Computed values

At the DFT (r2SCAN) level, the cobalt nickel silicide CoNi3Si8 in #123 shows a V/N of 12.7 Å^3/atom.

According to DFT-PBEsol, Fe2LuSi2 in I4/mmm has a V/N of 14.0 Å^3/atom.

According to PET-OMAD-S (machine-learned potential), TiSiC2 in #156 ((0001)-plane biaxial strain: -0.8%) has a V/N of 11.5 Å^3/atom.

According to DFT (LDA), intermetallic LiRuIn2 in #225 has a V/N of 16.2 Å^3/atom. As measured, it has a volume of 16.69 Å³/atom (diffraction).

According to MACE-MPA-0 (machine-learned potential), the hafnium tungsten telluride HfWTe8 in #89 ((001)-plane biaxial strain: -2.25%) has a V/N of 28.9 Å^3/atom.

At the DFT (LDA) level, cubic perovskite ZrBaO3 (-1% axial strain in the [111] direction) shows a V/N of 14.2 Å^3/atom. Experiment gives unstrained ZrBaO3 (Pm-3m) a volume of 14.73 Å³/atom (diffraction).

At the CHGNet 0.3.0 (machine-learned potential) level, the hafnium tin oxide HfSnO2 in #150 (remark: doubtful: it relaxed to a cell whose proportions differ from the given one's by over 8%) shows a V/N of 20.9 Å^3/atom.

According to PET-OMAD-S (machine-learned potential), ZnPbSSe in #156 (under 2 GPa) has a V/N of 26.2 Å^3/atom.